Benchmark for double perovskite La2CoMnO6 (P21/c)

### Highest zone-center phonon (calculated without LO-TO splitting)
| source | value | notes |
|---|---|---|
| r2SCAN+U | 629 cm⁻¹ | calculated |
| experiment | 646 cm⁻¹ | polycrystal, 300 K, Raman |
| experiment | 642 cm⁻¹ | polycrystal, 295 K, Raman |

### Curie temperature
| source | value | notes |
|---|---|---|
| r2SCAN+U fit to orders, Monte Carlo | 238 K | calculated |
| r2SCAN+U | 268 K | calculated |
| experiment | 220 K | double perovskite |